## tetragonal MnFe2ZnN [P4/mmm], ε_biax = +1% in the (110) plane
LDA results
net magnetization: 0.87 μB per atom

## orthorhombic TiNb2Al9 [Fmmm]
optPBE-vdW results
volume: 16.1 Å³/atom

## 3R-NbSe2
HSE06+D3(BJ) results
volume: 20.2 Å³/atom
observed: volume 21.62 Å³/atom (diffraction)

## monoclinic Au2AsPO8 [C2], +3.6% [010] uniaxial strain
DD-RSH-CAM results
calculated E_gap: 5.39 eV